First-principles data

Hf1 Nb1 O4 (space group #115) by MACE-MPA-0 (machine-learned potential) -> elastic constant C11 354.8 GPa, elastic constant C12 249.4 GPa, elastic constant C13 90.14 GPa, elastic constant C33 287.2 GPa, elastic constant C44 -53.12 GPa
half-Heusler titanium cobalt antimonide (space group F-43m), ε_[110] = -1.2%, uniaxial by DFT (r2SCAN) -> lowest optical phonon at the zone centre (negative if imaginary) 235.6 cm⁻¹, mean electronic relative permittivity 18.39, long-wavelength refractive index (mean over directions) 4.288
LiMnSnO<sub>4</sub> (space group Pmc2<sub>1</sub>), NM calculation by revTPSS -> calculated band gap 0.0 eV
LiAuO (space group I4/mmm) by PBE+D3 -> energy of formation -1.0 eV per atom
Li<sub>3</sub>CuNi<sub>3</sub>O<sub>8</sub> (space group R-3m) by PET-OMat-S (machine-learned potential) -> volume 9 Å³ per atom
Ag<sub>9</sub>InSnBi (space group P3m1) by PW91 (remark: doubtful: it includes the strain energy of another functional's geometry) -> energy of formation 0.0 eV per atom
CsCl-type PdLi, biaxial ε<sub>∥</sub> = +2%, (001) plane by DFT (LDA) -> lowest optical phonon at the zone centre (negative if imaginary) 386.1 cm⁻¹
yellow thallium iodide by PET-OMAD-S (machine-learned potential) (remark: doubtful: it includes the strain energy of another functional's geometry) -> energy of formation -0.7 eV per atom [experimental value: formation enthalpy -124.2 kJ/mol (298 K)]
Ge<sub>4</sub>Te<sub>3</sub>S, 2D sheet, in-plane ε<sub>xx</sub> = ε<sub>yy</sub> = +1.6% by MS2 -> electron affinity 3.6 eV
TaW<sub>3</sub>S<sub>8</sub> (space group Pmm2), -3% (010) biaxial strain, out-of-plane dimension fixed by rev-vdW-DF2 -> density of states within about 0.4 eV of the Fermi level 0.289 states/eV per atom, energy relative to the unstrained cell 32.00 meV/atom, mean in-plane stress, positive in tension -9.730 GPa
tetrairon nitride (Fe<sub>4</sub>N) (space group Pm-3m), ε_[001] = +1%, uniaxial by SevenNet-0 (machine-learned potential) -> volume 10 Å³ per atom [experimental value: unstrained Fe4N (P-43m): volume 10.89 Å³/atom (diffraction)]
MoNi<sub>2</sub> (space group I4/mmm) by PET-OMat-S (machine-learned potential) -> lowest optical phonon at the zone centre (negative if imaginary) 176.5 cm⁻¹
Sr<sub>2</sub>SnNbO<sub>6</sub> (space group P4/mmm) by DFT (r2SCAN) -> energy of formation -2.7 eV per atom
InTiO<sub>3</sub> (space group Pm-3m) by DFT (r2SCAN) -> volume 12 Å³ per atom
wurtzite indium nitride by DFT (r2SCAN) -> density 6.860 g/cm³, mean distance to the nearest neighbour 2.161 Å, lattice constant a 3.548 Å, lattice constant c 5.721 Å, mean distance from the In site to its 4 nearest neighbours 2.164 Å [experimental value: density 6810 kg/m³ (wurtzite, 300 K), a = 3.548 Å (hexagonal)]
MgAl<sub>3</sub>B<sub>8</sub> (space group Pmmm), biaxial ε<sub>∥</sub> = +2.4%, (001) plane by PET-MAD-S 1.6 (machine-learned potential) -> lowest optical phonon at the zone centre (negative if imaginary) 203.1 cm⁻¹